First-principles data

ThPtSn (F-43m)
functional: PET-OMat-S (machine-learned potential)
minimum optical phonon frequency ω_min at the Γ point (imaginary modes negative): 108.1 cm^-1

TaZrN2 (P-6)
functional: MACE-MPA-0 (machine-learned potential)
cell volume per atom: 12.3 Å3/atom

InGa2PBi2 (I-4m2, #119)
functional: MACE-MPA-0 (machine-learned potential)
remark: doubtful: it relaxed to a cell whose proportions differ from the given one's by over 8%
isotropic shear modulus μ (Hill approximation): 9.46 GPa
polycrystalline Young's modulus (Hill): 26.43 GPa
C11: 52.91 GPa
C12: 31.36 GPa
C13: 40.72 GPa
C33: 63.06 GPa

GaZnInO4 (R3m, #160)
functional: DFT (LDA)
cell volume per atom: 11.4 Å3/atom

TiSnS4 (P3m1, #156), (0001) in-plane biaxial strain of +2%
functional: SCAN
calculated band-gap energy: 0.58 eV

wurtzite InN (P63mc)
functional: PET-OMAD-S (machine-learned potential)
remark: without LO-TO splitting
highest Γ-point phonon frequency: 554 cm^-1
experiment: InN (F-43m): highest zone-centre phonon = 457 cm⁻¹ (film, Raman scattering)

rock-salt TaN
functional: revPBE
bulk modulus B0: 321 GPa
experiment: TaN (phase not stated): bulk modulus = 288 GPa

B2AsSb (P-4m2), -2% biaxial strain in the (001) plane
functional: MACE-MPA-0+D3(BJ) (machine-learned potential)
elastic strain energy: 7.023 meV per atom
average in-plane normal stress (+ tensile, − compressive): -3.694 GPa

Al3PAs2 (P3m1, #156)
functional: DFT (LDA)
cell length a: 3.943 angstrom
lattice constant c: 19.32 angstrom
crystallographic density Dx: 3.341 g/cc
mean NN distance: 2.402 angstrom

Pb8S2Se3Te3 (Pmm2)
functional: SevenNet-l3i5 (machine-learned potential)
minimum optical phonon frequency ω_min at the Γ point (imaginary modes negative): -68.32 cm^-1

ZnTe (F-43m)
functional: DFT-PBE
cell volume per atom: 29.7 Å3/atom
experiment: volume = 28.22 Å³/atom (diffraction)

ordered MoS1.5Se0.5, freestanding sheet, +0.5% in-plane biaxial strain
functional: revPBE
remark: doubtful
E_vac − E_CBM: 3.73 eV

L12 TiPd3, at the lattice parameters of FePd3
functional: r²SCAN+rVV10
avg. Fermi velocity vF: 2.884 10⁵ m/s

SnGeAs4Se8, freestanding sheet
functional: PBE+D3(BJ)
mean NN distance: 2.621 angstrom
out-of-plane distance between the outermost atoms: 10.22 angstrom
cell length a: 3.819 angstrom
unit-cell parameter b: 6.627 angstrom
⟨d⟩ from the As site to its 6 NNs: 2.721 angstrom

NaLiHgTe2 (P-4m2, #115)
functional: DFT-PBEsol
cell volume per atom: 30.1 Å3/atom

ZrNbTa2Si4 (Pmmm)
functional: DFT-PBEsol
distance from silicon to the furthest atom in its first coordination sphere: 3.033 angstrom